tetragonal NbIr2Al (space group P4/mmm) was studied in DFT (PBEsol), where its DOS near E_F (about ±0.2 eV) equals 0.462 states/eV per atom, its average v_F equals 6.665 10⁵ m/s, its isotropic shear modulus μ (Hill approximation) equals 139.2 GPa, its E_VRH equals 356.1 GPa, its elastic tensor component C11 equals 478.5 GPa and its elastic tensor component C12 equals 135.1 GPa. antifluorite lithium selenide (+2% [111] uniaxial strain) was studied in HSE06@PBE, where its theoretical E_g equals 3.76 eV. 3C-silicon carbide (space group F-43m) (-1.2% [110] uniaxial strain) was studied in DFT (PBEsol) (remark: without LO-TO splitting), where its highest Γ-point phonon frequency equals 800 cm⁻¹. In the lab, unstrained SiC (3C (zinc blende), F-43m) shows a highest zone-centre phonon of 797.5 cm⁻¹ (292 K, FTIR reflectance). tetragonal CdZn2SeTe2 (space group I-4m2) was studied in DFT (PBEsol), where its θ_D from the mean sound velocity equals 208.6 K. tetragonal NiCuAl2 (space group P4/mmm) was studied in PET-OMAD-S (machine-learned potential) (remark: without LO-TO splitting), where its highest Γ-point phonon frequency equals 350 cm⁻¹. MoSi2-type Ti2Pd (space group I4/mmm) was studied in DFT (PBEsol), where its DOS near E_F (about ±0.2 eV) equals 0.617 states/eV per atom, its average v_F equals 4.159 10⁵ m/s, its direction-averaged Drude plasma frequency equals 4.524 eV, its free-carrier plasma energy in the ab plane equals 4.763 eV, its ω_p ∥ c equals 4.004 eV and its ρ × λ (directional average) equals 11.18 10⁻¹⁶ Ω m². Within DFT (PBEsol), fcc silver is found to have a mean atomic volume of 16.6 A^3/atom. In the lab, it shows a volume of 17.05 Å³/atom (293 K, diffraction). orthorhombic NbWAl6 (space group Cmmm) was studied in DFT (PBEsol), where its DOS near E_F (about ±0.2 eV) equals 0.368 states/eV per atom, its isotropic shear modulus μ (Hill approximation) equals 97.16 GPa, its E_VRH equals 237.8 GPa, its Poisson's ratio (Voigt–Reuss–Hill average) equals 0.224, its longitudinal acoustic velocity (polycrystalline average) equals 6.758 km/s and its S-wave velocity of the polycrystalline material equals 4.030 km/s. NaCl-type yttrium monosulfide was studied in DFT-LDA, where its DOS near E_F (about ±0.4 eV) equals 0.407 states/eV per atom. Within DFT (PBE), tetragonal TiRhAl2 (space group P4/mmm) is found to have a DOS near E_F (about ±0.2 eV) of 0.756 states/eV per atom, an average v_F of 3.639 10⁵ m/s, a direction-averaged Drude plasma frequency of 4.646 eV, a free-carrier plasma energy in the ab plane of 5.029 eV, an ω_p ∥ c of 3.763 eV and a ρ × λ (directional average) of 10.34 10⁻¹⁶ Ω m². AlInP2 (space group P-4m2) was studied in DFT (PBEsol), where its mean atomic volume equals 22.7 A^3/atom. bcc lithium (at 1 GPa) was studied in MEAM (force field), where its mean atomic volume equals 19.8 A^3/atom. In the lab, Li (Im-3m) at ambient pressure shows a volume of 21.61 Å³/atom (293 K, diffraction).